First-principles data

| Compound | Symmetry | System | Method | Remark | Result | measured |
|---|---|---|---|---|---|---|
| Sr$_{3}$La$_{2}$O$_{5}$Te | P4/mmm | - | hybrid DFT (HSE06) | - | density 5.057 g/cm³; mean distance to the nearest neighbour 2.569 Å; lattice constant a 4.537 Å; lattice constant c 11.94 Å; mean distance from the La site to its 5 nearest neighbours 2.303 Å | - |
| Ti2Co | I4/mcm | on the lattice of Zr2Co | DFT-PBEsol | - | density of states within about 0.2 eV of the Fermi level 1.419 states/eV per atom | - |
| rock-salt strontia | Fm$\bar{3}$m | +1.2% [001]/[110] shear strain | DFT (r2SCAN) | - | mean distance to the nearest neighbour 2.585 Å; shortest distance from Sr to its first shell of neighbours 2.585 Å; longest distance from Sr to its first shell of neighbours 2.585 Å | - |
| kawazulite (Bi$_{2}$Te$_{2}$Se) | - | - | DD-r2SCANH | - | calculated band gap 0.70 eV | band gap 0.3 eV (kawazulite, rhombohedral tetradymite-type, single crystal, 295 K, infrared reflectance with Kramers-Kronig analysis) |
| TaPbP | P4/nmm | - | PET-MAD-S 1.6 (machine-learned potential) | - | volume 20.3 Å³/atom | - |
| BeZnGe$_{2}$N$_{4}$ | I$\bar{4}$ | - | DFT-PBEsol | - | mean electron effective mass 0.25 m_e | - |
| Ti2Mg | I4/mmm | - | hybrid DFT (HSE06) | without LO-TO splitting | highest zone-center phonon frequency 304 cm-1 | - |
| Ba$_{4}$Mg | I4/m | - | PET-OMat-S (machine-learned potential) | - | elastic constant C44 7.56 GPa; Poisson's ratio (Hill average) 0.240; longitudinal speed of sound in a polycrystal 2.238 km/s; transverse speed of sound in a polycrystal 1.310 km/s; elastic Debye temperature 113.5 K | - |
| InAl2SeS2 | C2/m | - | DFT (LDA) | - | calculated band gap 1.49 eV | - |
| LiRh$_{2}$NiC | P4/mmm | - | rev-vdW-DF2 | - | volume 12.0 Å³/atom | - |
| GaAlSeS | P3m1 | (0001)-plane biaxial strain: -3% | r2SCAN+rVV10 | - | volume 22.3 Å³/atom | - |
| Ba$_{2}$Zn$_{2}$SiAl | P$\bar{6}$m2 | in the unit cell of Ba$_{2}$Zn$_{2}$SiSn | DFT (r2SCAN) | - | phonon-limited resistivity at 300 K 66.4 μΩ cm | - |
| HfMoSe3Te | P3m1 | - | r2SCAN+rVV10 | - | lowest optical phonon at the zone centre (negative if imaginary) 19.82 cm⁻¹ | - |
| InAl$_{3}$AsP$_{3}$ | Amm2 | - | hybrid DFT (HSE06) | - | calculated band gap 1.61 eV | - |
| Zn$_{2}$MgAl$_{2}$ | I4/mmm | - | vdW-DF-cx | - | volume 17.6 Å³/atom | - |
| CsScSe$_{2}$ | P$\bar{3}$m1 | - | DFT (r2SCAN) | - | density 4.707 g/cm³; mean distance to the nearest neighbour 2.965 Å; lattice constant a 4.031 Å; lattice constant c 8.416 Å; mean distance from the Cs site to its 6 nearest neighbours 3.587 Å | - |
| AsTe$_{2}$ | C2/m | - | LAK | - | calculated band gap 0.00 eV | - |
| KIrS$_{2}$ | R$\bar{3}$m | - | DFT-PBEsol | - | bulk modulus 77 GPa | - |
| InGe$_{2}$Te$_{3}$ | P$\bar{3}$m1 | - | DFT-PBEsol | - | density 6.651 g/cm³; mean distance to the nearest neighbour 2.970 Å; lattice constant a 4.223 Å; lattice constant c 10.39 Å; mean distance from the Ge site to its 6 nearest neighbours 2.954 Å | - |
| NiAu$_{2}$In | P4/mmm | - | PET-OMat-S (machine-learned potential) | - | volume 16.9 Å³/atom | - |
| Hf$_{2}$SSe$_{2}$Te | P3m1 | - | vdW-DF-cx | - | density of states within about 0.2 eV of the Fermi level 0.205 states/eV per atom | - |
| In$_{3}$P$_{2}$Sb | I$\bar{4}$m2 | - | TM | - | volume 28.2 Å³/atom | - |
| B20 CoSi | P213 | +1.5% uniaxial strain along [111] | WC | - | energy relative to the unstrained cell 2.251 meV/atom; uniaxial stress, positive in tension 4.617 GPa | - |
| Cd$_{3}$Zn$_{3}$SeOTe$_{4}$ | Cm | - | DFT (r2SCAN) | - | volume 27.4 Å³/atom | - |
| Cd$_{3}$HgSeTe$_{3}$ | Pmm2 | - | Stillinger-Weber (force field) | - | volume 32.2 Å³/atom | - |
| Zr2SSeTe2 | P3m1 | (0001) biaxial strain, ε = -2% | r2SCAN+rVV10 | - | lattice constant a 3.785 Å; lattice constant c 13.02 Å; density 5.643 g/cm³; mean distance to the nearest neighbour 2.705 Å; shortest distance from Te to its first shell of neighbours 2.896 Å; longest distance from Te to its first shell of neighbours 2.908 Å | - |
| Ca$_{2}$AsP$_{7}$ | P1 | - | DFT-PBEsol | doubtful: the gap is so narrow that the bands may be inverted | hole mass (harmonic mean over directions) 0.532 m_e | - |
| InGaAl2N4 | R3m | - | PBEsol on HSE06 bands + spin-orbit coupling | - | hole mobility at 300 K (in the basal plane) 37.31 cm²/(V s); hole mobility at 300 K (along c) 0.063 cm²/(V s); hole mobility at 300 K (in the strained plane, on average) 37.31 cm²/(V s); hole mobility at 300 K (normal to the strained plane) 0.063 cm²/(V s) | - |
| PdAl | R$\bar{3}$m | - | r2SCAN+rVV10 | - | density of states within about 0.4 eV of the Fermi level 0.302 states/eV per atom | - |
| Mn2CoIn | F-43m | -1.5% biaxial strain in the (111) plane, other dimensions held | DFT (r2SCAN) | not the ground state | density of states within about 0.2 eV of the Fermi level 0.645 states/eV per atom; mean Fermi velocity 3.502 10⁵ m/s; spin polarisation near the Fermi level -37.31 %; largest spin moment on one atom 3.749 μB; energy relative to the unstrained cell 4.683 meV/atom; mean in-plane stress, positive in tension -4.040 GPa | - |
| CaAlSi | P4/nmm | - | N12 | without LO-TO splitting | highest zone-center phonon frequency 361 cm-1 | - |
| Na$_{2}$YSbO$_{4}$ | P2/m | - | DFT-PBEsol | - | lowest optical phonon at the zone centre (negative if imaginary) -159.2 cm⁻¹; mean electronic relative permittivity 4.804; long-wavelength refractive index (mean over directions) 2.192 | - |